crystal  space group  system  theory  B_0 [GPa]  expt.
InScN2  P3m1  -  DFT (PBEsol)  139  -
GaAl2PSb2  Cm  -  PET-MAD-S 1.6 (machine-learned potential)  59  -
fluorite-type PtGa2  Fm-3m  -  DFT (PBE)  109  -
TaTiMo2  Cmm2  -  DFT (PBEsol)  208  -
antifluorite Na2S  -  ε_biax = +3% in the (110) plane  DFT (PBEsol)  25  unstrained Na2S (antifluorite, Fm-3m): bulk modulus = 49.4 GPa
Pt2CuAl  I-4m2  -  DFT (PBEsol)  214  -
hcp Y  P63/mmc  -  DFT (PBEsol)  42  bulk modulus = 41 GPa (293 K, adiabatic)
CuAl3  Pm-3m  -  DFT (PBEsol)  100  -
HfTi3B8  P6/mmm  -  PET-OMAD-S (machine-learned potential)  224  -
CsRbPdC2  P3m1  -  PET-OMAD-S (machine-learned potential)  33  -
B1 BaO  -  -  DFT-LDA  86  bulk modulus = 75.4 GPa (rock salt, 298 K, adiabatic, Hill average of single-crystal constants, ultrasonic pulse)
TiAl3  Cmmm  -  PET-OMAD-S (machine-learned potential)  100  TiAl3 (I4/mmm): bulk modulus = 97 GPa (ultrasonic pulse echo)